DFT results

monoclinic Cs₂UO₂Br₄ (space group C2/m, monoclinic) by TPSSh => calculated smallest direct gap 2.833 eV
monoclinic YAgCd (space group C2/m, monoclinic) by DFT-PBEsol => D(E) averaged from about 0.2 eV below to about 0.2 eV above E_F 0.617 states/eV per atom
orthorhombic Pb₃SnSe₃Te (space group Amm2, orthorhombic) by r2SCAN+rVV10 (remark: doubtful: the gap is so narrow that the bands may be crossed or inverted) => calculated smallest direct gap 0.029 eV
monoclinic HfZr₂CrN₄ (space group C2, monoclinic) by DFT (r2SCAN) => cell volume per atom 11 Å3/atom
WSSe, two-dimensional structure by optB88-vdW (remark: doubtful) => conduction band minimum below the vacuum level 4.3 eV
cubic CoNi₃Se₄ (space group P4̄3m, cubic) by DFT (LDA) => single-crystal elastic constant C44 21.23 GPa, maximum site-projected spin moment 0.795 μB, MAE (positive for easy axis) 0.000 meV/atom, magneto-crystalline anisotropy energy (MAE) per volume (positive values favour an easy axis) 0.000 MJ/m³, orbital moment m_orb of the most strongly magnetic element 0.031 μB, ν_H 0.312
Zr4VB3N2 (space group R-3m) by PET-OMat-S (machine-learned potential) => single-crystal elastic constant C44 147.9 GPa, ν_H 0.262, speed of sound (longitudinal, polycrystalline) 7.550 km/s, polycrystalline shear wave velocity 4.289 km/s, elastic Debye temperature θ_D 609.8 K
orthorhombic Ta₃C (space group Cmcm, orthorhombic), using the V₃C cell parameters by optB86b-vdW => D(E) averaged from about 0.2 eV below to about 0.2 eV above E_F 0.404 states/eV per atom
rhombohedral CoPd₃Pt₃ (space group R3m, rhombohedral) by PBEsol+DMFT => largest lasting magnetic moment of any d shell in the paramagnetic regime 1.581 μB, largest instantaneous d-shell moment m_inst 1.940 μB, m*/m_band 2.177
trigonal Sr₂SnTe₃ (space group P3̄m1, trigonal) by hybrid DFT (HSE06) => elastic Debye temperature θ_D 207.9 K
α-As, under biaxial strain of -2.4% in the (0001) plane by DFT (LDA) (remark: doubtful: it relaxed to a cell whose proportions differ from the given one's by over 8%) => lowest Γ-point phonon frequency excluding acoustic modes (imaginary reported as negative) 187.4 cm-1
hexagonal NbFeSb (space group P6₃mc, hexagonal) by hybrid DFT (HSE06) => calculated E_g 0.4 eV; vs experiment: NbFeSb (F-43m): band gap = 0.41 eV (room-temperature FTIR reflectance)
tetragonal Ba₄SnBr₁₀ (space group I4/m, tetragonal) by DFT (r2SCAN) => m_e* 1.43 m₀
trigonal Zr₂Pt₂Se₅Te₃ (space group P3m1, trigonal), under biaxial strain of -1.2% in the (0001) plane by rev-vdW-DF2 => cell volume per atom 25 Å3/atom
triclinic PbBiAsS₅ (space group P1̄, triclinic) by SevenNet-0 (machine-learned potential) (remark: without LO-TO splitting) => maximum zone-center phonon frequency (no LO-TO splitting) 401 cm-1
Ag2Cu2Al (space group Imm2), -2% uniaxial strain along [100] by DFT (r2SCAN) (remark: doubtful) => E_strained − E_unstrained 0.944 meV/atom